As measured, IrO2 (P42/mnm) has a volume of 10.68 Å³/atom (diffraction). rSCAN gives IrO2 (P42/mnm) a volume of 11 Å³ per atom.

PET-OMat-S (machine-learned potential) gives CaAgZn₂ (R3̄m) an enthalpy of formation of -0.2 eV atom⁻¹.

DFT-r2SCAN gives LaAu₄Sn (P6/mmm) a volume of 22 Å³ per atom.

DFT-PBEsol gives KNbS2 (P-6m2) a calculated band-gap energy of 0.8 eV.

WC predicts that Hf₂GaC (R3̄m) (remark: doubtful: it includes the strain energy of another functional's geometry) has an enthalpy of formation of -0.8 eV atom⁻¹.

HSE12s gives Sn₃Ge₂C (I4̄m2) (uniaxial strain ε = -2% along [001]) a calculated band-gap energy of 0.0 eV.

PET-OMAD-S+D3(BJ) (machine-learned potential) predicts that KNa₂InCl₆ (R3̄) has a lowest Γ-point phonon frequency excluding acoustic modes (imaginary reported as negative) of 61.00 cm-1.

DFT-PBEsol gives cubic manganese hexafluorozirconate a volume of 17 Å³ per atom.

LDA (VWN) gives MnFe₂Pt₃ (P4/mmm) (remark: not the ground state) a magnetization M of 1.8 Bohr magnetons per atom.

HISS gives Ag₂PbSeTe₂ (Cmc2₁) a volume of 32 Å³ per atom.

DFT-r2SCAN gives Mg3Rh2PtIn3 (P-62m) an intrinsic resistivity at 300 K of 19 μΩ·cm.

DFT (LDA) gives WRe₂S₅Te (P3m1) (with the lattice vectors of WTa₂S₅Te) a near-Fermi-level density of states (DOS, window half-width ≈ 0.2 eV) of 0.580 states/eV per atom.

DFT-HSE06 gives Ti₂Mg (I4/mmm) a calculated band-gap energy of 0.0 eV.

DFT-HSE06 gives LaAgSeS (P3m1) a calculated minimum direct energy gap of 2.796 eV.

As measured, Na2MgCl4 (Pbam) has a refractive index of 1.579 (at 589 nm, least principal value). DFT-r2SCAN predicts that Na₂MgCl₄ (Cmmm) has a lowest Γ-point phonon frequency excluding acoustic modes (imaginary reported as negative) of 88.89 cm-1, an average high-frequency dielectric constant of 2.390 and a zero-frequency electronic refractive index (directional average) of 1.546.

DFT-PBEsol predicts that Hf2VAu (P4/mmm) has a volume of 18 Å³ per atom.

r2SCAN+rVV10 predicts that cadmium metastannate (CdSnO₃) (R3c) has a volume of 12 Å³ per atom.

rev-vdW-DF2 predicts that NbZrCN (R3m) has a near-Fermi-level density of states (DOS, window half-width ≈ 0.2 eV) of 0.334 states/eV per atom and a mean Fermi velocity ⟨vF⟩ of 6.617 10⁵ m/s.

PBEsol+DMFT predicts that HfZrMo₃Cr (R3m) has a largest screened d-shell local moment in the paramagnetic phase of 0.245 μ_B, a maximum instantaneous local moment of a d shell of 2.089 μ_B and a mass enhancement m*/m of 1.145.

DFT-PBEsol gives CsLaO₂ (R3m) (remark: without LO-TO splitting) a highest optical phonon frequency at Γ of 407 cm-1.

DFT-PBEsol predicts that ordered Mo₀.₅W₁.₅Ta (Amm2) has an enthalpy of formation of -0.1 eV atom⁻¹.

SOGGA predicts that BaAgGa₃ (Fmm2) has a calculated band-gap energy of 0.0 eV.

DFT-HSE06 gives Sc₂FeCuCo₄C₂ (I4/mmm) (remark: doubtful: the cells may be in different spin or electronic states, so their differences needn't come from the stated change) a near-Fermi-level density of states (DOS, window half-width ≈ 0.4 eV) of 0.334 states/eV per atom and an ω_max(Γ) of the simulation cell of 740.0 cm-1.

DD-PBE0 predicts that FrAgCu₂Se₂ (C2/m) (+2% (010) biaxial strain, out-of-plane dimension fixed) has a calculated band-gap energy of 3.1 eV.

WC gives Pd₂CuAu (P4/mmm) a near-Fermi-level density of states (DOS, window half-width ≈ 0.2 eV) of 0.740 states/eV per atom and a mean Fermi velocity ⟨vF⟩ of 4.260 10⁵ m/s.

DFT-r2SCAN gives K₂NaAs (F4̄3m) a density of 2.562 g/cm3, an avg. NN distance rNN of 3.334 Å, a unit-cell parameter a of 7.700 Å and an average distance from the As site to its 8 nearest neighbors of 3.334 Å.

r2SCAN+rVV10 gives hafnium monosilicide (HfSi) (Fm3̄m) a calculated band-gap energy of 0.0 eV.

DFT-HSE06 gives Nb2CoSi2 (Immm) a bulk modulus K of 230 GPa.

BEEF-vdW gives CaFe₂I₆ (C2/m) a calculated band-gap energy of 0.0 eV.

DFT-r2SCAN predicts that Ca3WO6 (C2/m) (-3% uniaxial strain along [100]) has a total energy per atom referenced to zero strain of 7.593 meV atom⁻¹ and a uniaxial stress (tension positive) of -6.238 GPa.

DFT (LDA) gives MgAl₂B₆ (R3̄m) a volume of 8 Å³ per atom.

DFT-PBEsol predicts that ordered Ba₀.₅Sr₀.₅Ag₂ (Immm) has a volume of 27 Å³ per atom.